First-principles data

| formula | space group | system | method | result | experiment |
|---|---|---|---|---|---|
| intermetallic MgHfSn | P6₃/mmc | - | r2SCAN | net magnetic moment μ 0.29 Bohr magnetons per atom | - |
| Rb₅Te₂Br | R3m | - | r2SCAN | V/N 49.0 Å³ per atom | - |
| strontium cobalt oxide (Sr₂Co₂O₅) | Pmc2₁ | - | HSE06 | V/N 13.3 Å³ per atom | Sr2Co2O5 (Ima2): volume 13.36 Å³/atom (diffraction) |
| cobalt iron selenide (Co₃FeSe₈) | R3̄ | - | r2SCAN+rVV10 | largest site-resolved magnetic moment 1.11 μ_B; μ_0M_s 0.18 T; magnitude of the spin polarisation of the Fermi-level density of states 98 %; magnetic energy difference ΔE = E_other − EFM (lowest-energy other order) 49 meV per magnetic atom | - |
| NaLa2TaO6 | R3 | - | r2SCANh | V/N 14.0 Å³ per atom | - |
| Rb2NiVF6 | Fm-3m | - | r2SCAN | largest site-resolved magnetic moment 2.30 μ_B; μ_0M_s 0.42 T; magnetic energy difference ΔE = E_other − EFM (lowest-energy other order) 7.3 meV per magnetic atom | - |
| RbBrCl₂ | Cccm | - | r2SCAN | net magnetic moment μ 0.00 Bohr magnetons per atom | - |
| Re4B5 | P63/mmc | - | r2SCAN | V/N 10.1 Å³ per atom | - |
| NiCr(BO3)2 | R-3 | element: Li | r2SCAN+U | average binding energy of interstitial Li 3.85 eV atom⁻¹; average Li intercalation voltage 3.85 V; volumetric swelling on lithium uptake 10.5 %; decomposition energy after filling with lithium (negative if stable) 6 meV/atom | - |
| Ti3Co5Al3 | P3m1 | - | PBE | theoretical direct band gap 0.45 eV | - |
| intermetallic CaMn₂Pt₂ | I4/mmm | - | r2SCAN | E_form -0.73 eV atom⁻¹ | - |
| LuRuB2 | Pnma | - | r2SCAN | E_form -0.70 eV atom⁻¹ | - |
| lithium gallium tin selenide (LiGaSnSe₄) | I4̄ | - | HSE06 | theoretical direct band gap 2.63 eV | - |
| magnesium zirconium bromide (Mg₂ZrBr₆) | R3m | - | r2SCAN+rVV10 | E_form -1.62 eV atom⁻¹ | - |
| Li2Pd | Fm-3m | - | r2SCAN | V/N 17.6 Å³ per atom | Li2Pd (P6/mmm): volume 14.02 Å³/atom (diffraction) |
| intermetallic LiTi₃Ga₄ | P4̄m2 | - | r2SCAN | ρ 5.66 g/cm3; E_compound − E_competing phases 155 meV/atom; cohesive energy of the solid 3.71 eV atom⁻¹; total DOS at the Fermi energy 0.37 per eV per atom | - |